First-principles data

Task: estimate the PET-MAD-S 1.6 (machine-learned potential) result for Mg₄Pd₃Cu (No. 65).
Answer: ΔE_f -0.57 eV atom⁻¹

Q: What does HSE06 give for Mg₂PbZnTe₄ (No. 6) ([100] axis strained by +1.5%, remaining dimensions unchanged)?
A: The photon energy at which the absorption coefficient reaches 10 μm⁻¹ is 2.491 eV, the power reflection coefficient at 589 nm is 27.73 %, the refractive index at 589 nm is 3.225, the Im(ñ) at 589 nm is 0.028, the refractive index at 193 nm is 1.669 and the Im(ñ) at 193 nm is 2.132.

Task: estimate the MS2 result for Cs₂HI (No. 127) ((001) biaxial strain, ε = +1%).
Answer: mean atomic volume 43.9 Å³ per atom

Q: What does MACE-MPA-0 (machine-learned potential) give for Ru₃CuAl₄ (No. 10)?
A: The VRH shear modulus G is 68.76 GPa, the E_VRH is 179.8 GPa, the polycrystalline Poisson's ratio ν (Hill average) is 0.308, the polycrystalline longitudinal elastic wave velocity v_l is 5.878 km s⁻¹, the transverse sound velocity v_t of the polycrystalline aggregate is 3.098 km s⁻¹ and the elastic Debye temperature θ_D is 430.4 K.

Q: What does rev-vdW-DF2 give for ordered GaTe₀.₅S₀.₅ (No. 160)?
A: The elastic constant C13 is 11.47 GPa, the elastic constant C33 is 35.33 GPa, the elastic constant C44 is 8.97 GPa and the polycrystalline Poisson's ratio ν (Hill average) is 0.256.

Q: What does PBEsol give for LaTlS₂ (No. 74) (remark: doubtful: the gap is so narrow that the bands may be crossed or inverted)?
A: The calculated band-gap energy is 0.14 eV.

Task: estimate the SG4 result for TiNiCu₂ (No. 11) ((001) biaxial strain, ε = -1%).
Answer: DOS near E_F (about ±0.2 eV) 0.686 states/eV per atom

Task: estimate the PBEsol result for HfSi₃O₈ (No. 12).
Answer: mean atomic volume 8.9 Å³ per atom

Q: What does r2SCAN give for α-NiMoO₄ ((001) biaxial strain, ε = +2.4%) (remark: doubtful)?
A: The m_e* is 1.90 m_0.

Q: What does vdW-DF3-opt1 give for Pd₇Cd (No. 225) ((110) biaxial strain, ε = +2.4%)?
A: The mean atomic volume is 15.6 Å³ per atom.

Q: What does LDA give for Co₃PtNi₂ (No. 156)?
A: The mean atomic volume is 11.1 Å³ per atom.

Task: estimate the HSE06 result for Ga₂Al₂As₃Sb (No. 156).
Answer: transverse sound velocity v_t of the polycrystalline aggregate 2.999 km s⁻¹ and elastic Debye temperature θ_D 341.8 K

Q: What does r²SCAN+D3(BJ) give for ZrTaSe₂Te₂ (No. 164) (at 1 gigapascals)?
A: The calculated band-gap energy is 0.00 eV.

Q: What does r²SCAN+D3(BJ) give for Zr₄S₂Se₅Te (No. 156) ((0001) biaxial strain, ε = +1.5%)?
A: The energy difference ΔE with respect to the unstrained lattice is 4.688 meV atom⁻¹ and the mean in-plane normal stress in the tension-positive convention is 1.969 GPa.

Task: estimate the SevenNet-l3i5 (machine-learned potential) result for MnNi₆Zn (No. 123).
Answer: elastic constant C44 105.3 GPa, polycrystalline Poisson's ratio ν (Hill average) 0.285, polycrystalline longitudinal elastic wave velocity v_l 5.143 km s⁻¹, transverse sound velocity v_t of the polycrystalline aggregate 2.822 km s⁻¹ and elastic Debye temperature θ_D 419.1 K

Q: What does rev-vdW-DF2 give for ZrNbSn₂Se₈ (No. 6) (constrained to the ZrNbSn₂S₈ lattice)?
A: The DOS near E_F (about ±0.4 eV) is 0.316 states/eV per atom.

Task: estimate the r²SCAN+rVV10 result for IrCuO₄ (No. 65).
Answer: total magnetic moment per atom 0.24 Bohr magnetons per atom

Task: estimate the r2SCAN result for Rb₂AgLaCl₆ (No. 225) ((110) biaxial strain, ε = -1.5%).
Answer: calculated band-gap energy 3.90 eV

Task: estimate the rev-vdW-DF2 result for TiSOCl₆ (No. 2).
Answer: hole effective mass m_h* harmonically averaged over directions 2.471 m_0

Q: What does r²SCAN+D3(BJ) give for C₆H₁₂N₂O₈ (No. 2) (at 6 gigapascals)?
A: The mean atomic volume is 6.9 Å³ per atom.
In experiments on C6H12N2O8 (P-1) at ambient pressure, the volume is 8.99 Å³/atom (120 K, diffraction).

Q: What does PET-MAD-S 1.6 (machine-learned potential) give for HfTiNbGa (No. 99)?
A: The ΔE_f is -0.25 eV atom⁻¹.

Task: estimate the PBEsol result for Ga₆BP₆Sb (No. 160).
Answer: ΔE_f -0.20 eV atom⁻¹

Task: estimate the r²SCAN+rVV10 result for HfZrGe₂O₈ (No. 8) (remark: doubtful: it includes the strain energy of another functional's geometry).
Answer: ΔE_f -2.80 eV atom⁻¹

Q: What does SevenNet-0 (machine-learned potential) give for ZnIn₄P₄Te (No. 160)?
A: The bulk modulus K is 53 GPa.

Q: What does HSE06 give for wolframite-type GaTaO₄ (No. 13) ((001) in-plane biaxial strain of +3%, no out-of-plane cell relaxation) (remark: doubtful)?
A: The hole effective mass m_h* harmonically averaged over directions is 1.805 m_0.

Q: What does LDA give for C₄H₂N₂S₄ (No. 14) (at 4.5 gigapascals)?
A: The mean atomic volume is 11.0 Å³ per atom.

Q: What does LDA give for B2 CuSc?
A: The DOS near E_F (about ±0.2 eV) is 0.666 states/eV per atom and the average band velocity magnitude at E_F is 4.872 10⁵ m/s.

Q: What does PBEsol give for GeTe₂ (No. 205) (remark: doubtful)?
A: The DOS near E_F (about ±0.4 eV) is 0.483 states/eV per atom.

Task: estimate the PBEsol result for Fe₆IrSi (No. 166) (constrained to the Fe₆IrGa lattice).
Answer: calculated band-gap energy 0.00 eV

Q: What does LDA give for β-USi2 (P6/mmm) (remark: without LO-TO splitting)?
A: The highest Γ-point phonon frequency is 478 cm^-1.

Q: What does r²SCAN+D3(BJ) give for Sn3TiTeSe7 (Cm)?
A: The ΔE_f is -0.56 eV atom⁻¹.

Task: estimate the PBEsol result for Be₂AlGaSi₂N₆ (No. 1).
Answer: hole effective mass m_h* harmonically averaged over directions 0.820 m_0